Simulation summary

fluorite-type cobalt disilicide (Fm-3m) by PBEsol → formation energy -0.58 eV/atom [expt.: formation enthalpy -24.6 kcal/mol, or -0.356 eV/atom (298 K)]
Sn2C3Si3 (Pm) by LDA → formation energy 0.74 eV/atom
AlCu (P4/mmm) by PBEsol → lowest zone-center optical phonon frequency (negative if imaginary) 237.3 cm^-1
ZrMoTi2O8 (C222) by PBE → formation energy -2.78 eV/atom
ZnPbSSe (R3m) by AM05 → atomic volume 22.2 Å³ per atom
Hf2NSe (Pmm2), constrained to the Hf2NS lattice by vdW-DF2 → N(E) within ~0.2 eV of EF 0.482 states/eV per atom, Fermi-surface average of vF 3.533 10⁵ m/s
tetragonal copper cadmium germanium selenide, +0.75% equibiaxial strain in (110) by r2SCAN → a 5.781 Å, c 11.17 Å, crystallographic density Dx 5.588 g/cc, average nearest-neighbour interatomic distance 2.446 Å, minimum first-shell coordination distance d_min of Se 2.411 Å, distance from Se to its farthest first-shell neighbor 2.675 Å [expt.: unstrained Cu2CdGeSe4 (I-42m): a = 5.75 Å; unstrained Cu2CdGeSe4 (stannite, I-42m): density 5.707 g/cm³ (300 K, X-ray)]
beta-Fe2PO5, at a pressure of 2.5 GPa by r2SCAN → computed electronic band gap 0.00 eV
Co3NiSi4 (R3), +1.5% biaxial strain in the (0001) plane by r2SCAN → N(E) within ~0.2 eV of EF 0.389 states/eV per atom
BaAu5 (P6/mmm) by r2SCAN → atomic volume 22.4 Å³ per atom [expt.: volume 21.23 Å³/atom (diffraction)]
Zr3Ge3N8 (R3) by PET-OMat-S+D3(BJ) (machine-learned potential) → C44 55.33 GPa, VRH Poisson's ratio 0.139, longitudinal acoustic velocity (polycrystalline average) 4.805 km s⁻¹, speed of sound (shear waves, polycrystal) 3.111 km s⁻¹, Debye temperature from elastic constants 435.9 K
GdNi9Sn2 (P4/mbm) by PBE+U → a 8.201 Å, c 4.887 Å
FeCo6Pt7 (P4/mmm) by MACE-MPA-0 (machine-learned potential) → polycrystalline shear modulus in the Voigt-Reuss-Hill approximation 108.5 GPa, VRH Young's modulus 281.7 GPa, C11 423.4 GPa, C12 111.0 GPa, C13 181.7 GPa, C33 306.2 GPa
ScInO3 (R3c) by CHGNet 0.3.0 (machine-learned potential) → C44 56.59 GPa, VRH Poisson's ratio 0.328, longitudinal acoustic velocity (polycrystalline average) 6.223 km s⁻¹, speed of sound (shear waves, polycrystal) 3.149 km s⁻¹, Debye temperature from elastic constants 451.7 K
InB3P4 (R3m) by GFN1-xTB (tight binding) (remark: without LO-TO splitting) → highest Γ-point phonon frequency 781 cm^-1
Co4NiSi10 (C2/m), -3.6% axial strain in the [010] direction by GFN1-xTB (tight binding) → atomic volume 13.8 Å³ per atom
CdZnO2 (P-4m2), -1.2% equibiaxial strain in (001) by LDA+U (remark: doubtful: so small a gap may close between the k-points) → computed electronic band gap 0.02 eV
MoZrN2 (P4/mmm) by PBE → formation energy -0.89 eV/atom
BaSrZr2O6 (Fm-3m), -2.4% biaxial strain in the (001) plane, other dimensions held by LDA (remark: doubtful) → mh* (harmonic average over directions) 1.172 mₑ
SnCuO2, atomically thin sheet by PBEsol (remark: doubtful) → electron work function 5.14 eV
NbCo2Pt (P4/mmm), -2% axial strain in the [110] direction by PET-OMat-S (machine-learned potential) → total energy per atom referenced to zero strain 6.008 meV per atom, uniaxial stress σ (positive in tension) -7.326 GPa
Pt2InSb (P21/m) by r2SCAN (remark: doubtful: it includes the strain energy of another functional's geometry) → formation energy -0.41 eV/atom
ZrTaNb4N6 (C2/m), +1% biaxial strain in the (100) plane by PBEsol → N(E) within ~0.4 eV of EF 0.326 states/eV per atom, total energy per atom referenced to zero strain 3.007 meV per atom, average in-plane stress (tensile positive) 4.670 GPa
V4CrN5 (I4/m) by r2SCAN → N(E) within ~0.2 eV of EF 0.652 states/eV per atom, spin polarization ratio near the Fermi energy 21.53 %, highest spin moment of any atom 2.611 Bohr magnetons
Li2Fe3TeO8 (P63mc), +4.5% biaxial strain in the (0001) plane by PBE+D2 → N(E) within ~0.4 eV of EF 0.379 states/eV per atom, spin polarization ratio near the Fermi energy -62.88 %, highest spin moment of any atom 3.656 Bohr magnetons
ScTa2Fe (P4/mmm) by SevenNet-l3i5 (machine-learned potential) → atomic volume 17.6 Å³ per atom
Zn2SSe (P3m1), -3.6% biaxial strain in the (0001) plane, other dimensions held by PBEsol → average nearest-neighbour interatomic distance 2.296 Å, minimum first-shell coordination distance d_min of Se 2.356 Å, distance from Se to its farthest first-shell neighbor 2.396 Å
tungsten mononitride (WN) (P63/mmc), +1.5% equibiaxial strain in (0001) by PBEsol → a 2.878 Å, c 11.41 Å, crystallographic density Dx 16.05 g/cc, average nearest-neighbour interatomic distance 2.172 Å, minimum first-shell coordination distance d_min of W 2.155 Å, distance from W to its farthest first-shell neighbor 2.226 Å [expt.: unstrained WN (phase not stated): density 15940 kg/m³]
CuAu-ordered InGaSb2 by RPBE (remark: without LO-TO splitting) → highest Γ-point phonon frequency 184 cm^-1
calcium fluoride (CaF2) (P4/mmm) by vdW-DF → energy per atom referenced to the Pnma structure 237.0 meV per atom
CuPt-ordered InGaAs2 (R3m) by PBE → atomic volume 26.7 Å³ per atom
GaIn2BN4 (Pm) by LDA → average electron effective mass 0.16 mₑ